Benchmark for K2NiF4-type Ca2SiO4 (I4/mmm)

Lattice constant c. Calculations give 11.72 Å with PBE, 11.61 Å with PBEsol, 11.65 Å with HSE06 and 11.64 Å with r2SCAN. Measurements give 11.66 Å (powder).

Lattice constant a. Calculations give 3.611 Å with PBE, 3.569 Å with HSE06, 3.569 Å with PBEsol and 3.566 Å with r2SCAN. Measurements give 3.564 Å (α_HP).